Calculated properties

rhombohedral FeLa$_2$O$_6$Zn [No. 148], at 5 GPa; r2SCAN; net magnetization 0.40 Bohr magnetons per atom
VRh4 [I4/m]; PET-OMat-S (machine-learned potential); bulk modulus B 242 GPa
tetragonal Cd$_5$S$_3$Te$_2$ [No. 119], -2.25% uniaxial strain along [001], other dimensions held; Stillinger-Weber (force field); lowest zone-center optical phonon frequency (negative if imaginary) 51.98 cm-1
tetragonal Ca$_4$GaP [No. 123]; r2SCAN; average DOS within approximately ±0.2 eV of the Fermi level 0.368 states/eV per atom
orthorhombic CrNb$_5$ [No. 65], -1.2% biaxial strain in the (010) plane; r2SCAN; lowest zone-center optical phonon frequency (negative if imaginary) 121.3 cm-1
Al6N5P [P31m], +2.4% biaxial strain in the (0001) plane; r2SCAN; volume per atom 12.1 Å3/atom
Nb5VN3 [Cm]; PET-OMat-S (machine-learned potential); formation energy -0.88 eV/atom
NiTaF6 [Fm-3m]; r2SCAN (remark: doubtful: the run may have ended in a false, metastable or unconverged electronic or spin state; without LO-TO splitting); top zone-centre optical mode 772 cm-1
MnP-type NiSi [Pnma]; r2SCAN; a-axis length 5.136 Å; unit-cell parameter b 3.323 Å; c 5.579 Å; theoretical density 6.054 g/cc; nearest-neighbor distance averaged over all atoms 2.264 Å; shortest center-to-vertex distance in the Si coordination polyhedron 2.264 Å [observed: a = 5.186, b = 3.331, c = 5.625 Å (powder X-ray diffraction, on the paper's own axes), density 5.86 g/cm³ (B31 (MnP type))]
trigonal NbNi$_2$TiZn$_2$ [No. 164], -2% uniaxial strain along [1-100]; r2SCAN; a-axis length 4.198 Å; c 5.136 Å; theoretical density 8.129 g/cc; nearest-neighbor distance averaged over all atoms 2.465 Å; shortest center-to-vertex distance in the Ti coordination polyhedron 2.568 Å; maximum first-shell Ti–neighbour separation r$_{max}$ 2.788 Å
HfSn2GeO8 [Imm2]; BEEF-vdW; m$_e$* 0.25 m_0
orthorhombic AgPtY [No. 63]; PBEsol; polycrystalline longitudinal elastic wave velocity v$_l$ 3.932 km s⁻¹; isotropic aggregate V$_S$ 1.878 km s⁻¹; Debye temperature from elastic constants 232.5 K
MgCd2HgS4 [I-42m], +0.5% biaxial strain in the (001) plane; PET-OMat-S (machine-learned potential); volume per atom 25.6 Å3/atom
orthorhombic AlPd$_3$ [No. 71]; vdW-DF-cx; average DOS within approximately ±0.4 eV of the Fermi level 0.532 states/eV per atom
scheelite-type KO$_4$Tc; PBEsol (remark: without LO-TO splitting); top zone-centre optical mode 922 cm-1
tetragonal scheelite BiO$_4$V [No. 88], +2% uniaxial strain along [001], other dimensions held; PBEsol; lowest zone-center optical phonon frequency (negative if imaginary) 55.77 cm-1; average electronic part of the relative permittivity 7.074; long-wavelength index of refraction (isotropic average) 2.660; double refraction (n$_e$ − n$_o$) -0.225 [observed: unstrained BiO4V (phase not stated): refractive index 2.45 (at 670 nm, mean index)]